Calculated properties

PBE+rVV10L run on RuCuAl4 (P4/nmm, tetragonal), (100) surface, 6.2 Å thick film finished: mean density of states in a window of roughly ±0.2 eV centred on EF = 0.524 states/eV per atom
CHGNet 0.3.0 (machine-learned potential) run on layered α-lithium aluminium oxide finished: volume per atom = 8.3 Å³ per atom; vs experiment: LiAlO2 (P41212): volume = 10.43 Å³/atom (345 K, diffraction)
r²SCAN run on stishovite (silicon(IV) oxide) (P4_2/mnm, tetragonal), (110) surface, 5.9 Å thick film finished: surface energy σ = 1.13 J m⁻²; vs experiment: SiO2 (amorphous): mean surface energy = 0.259 J/m² (296 K, surface in air, HF solution calorimetry)
PET-OMAD-S (machine-learned potential) run on Sn2Pb2P2BrCl (P2/m, monoclinic) finished: transverse elastic wave velocity in the polycrystal = 1.634 km/s, ΘD (elastic) = 182.2 K
GGA-PBEsol run on Zr3GeO8 (Cmmm), Sb substituting for Zr (site 1 of 2), 1 in 12 finished: cell parameter a = 6.704 angstrom, lattice parameter b = 6.735 angstrom, c lattice constant = 6.325 angstrom, mean dopant-site bond length (CN = 6) = 2.077 angstrom, relative change in mean atomic volume = 0.187 %
GGA-PBEsol run on CaMnZn2 (P4/nmm), (100) surface, 8.1 Å film finished: net magnetization = 0.00 μ_B/atom
GGA-PBEsol run on Zn5SSe3Te (Imm2, orthorhombic), (010) surface, 4.0 Å thick film finished: calculated Eg^dir = 1.948 eV
SevenNet-0 (machine-learned potential) run on bcc Fe (Im-3m), (110) surface, 5.9 Å film finished: surface energy σ = 1.14 J m⁻²; vs experiment: Fe (bcc, Im-3m): mean surface energy = 2.1 J/m²
GGA-PBEsol run on In4Al2N5P (Cm, monoclinic), gallium-for-aluminum substitution (GaAl) (site 2 of 2), 1 of 4 replaced finished: cell parameter a = 18.36 angstrom, lattice parameter b = 3.420 angstrom, c lattice constant = 5.777 angstrom, mean dopant-site bond length (CN = 3) = 2.017 angstrom, relative change in mean atomic volume = 0.572 %
GGA-PBEsol run on HfTi2N3 (Immm, orthorhombic) finished: mixing enthalpy with respect to Fm-3m HfN and Fm-3m TiN = 22.88 meV atom⁻¹, ν_VRH = 0.239, longitudinal sound speed in the polycrystalline material = 7.803 km/s, transverse elastic wave velocity in the polycrystal = 4.569 km/s, ΘD (elastic) = 698.5 K
HSE06@PBE run on zinc-blende ZnS (F-43m), (110) surface, 3.9 Å film finished: EA = 2.94 eV; vs experiment: electron affinity = 3.8 eV ((110) face, photoemission ionisation energy minus band gap)
GGA-PBEsol run on Mg2GeSiO6 (R3, rhombohedral), gold-for-magnesium substitution (AuMg) (site 2 of 2), 1 of 8 replaced finished: net magnetic moment of the simulation cell (spin only) = 0.999 μB, largest on-site spin moment = 0.499 μB
LDA run on yttrium monoaluminate (YAlO3) (R-3c, rhombohedral), (11-20) surface, 8.0 Å thick film finished: valence band maximum below the vacuum level = 6.75 eV
GGA-PBEsol run on TaNbCN (R3m, rhombohedral), (11-20) surface, 6.3 Å thick film finished: vacuum work function = 3.95 eV
GGA-PBE run on thallium monochloride (TlCl) (Fm-3m, cubic) finished: volume per atom = 34.8 Å³ per atom; vs experiment: TlCl (Pm-3m): volume = 29.68 Å³/atom (diffraction)
SCAN run on Co2GaAs, film with its surfaces parallel to the (001) planes, film thickness ~9 Å, plane indexed on the ordered lattice, Pt replacing the outermost Co atoms (remark: doubtful) finished: calculated energy gap = 0.00 eV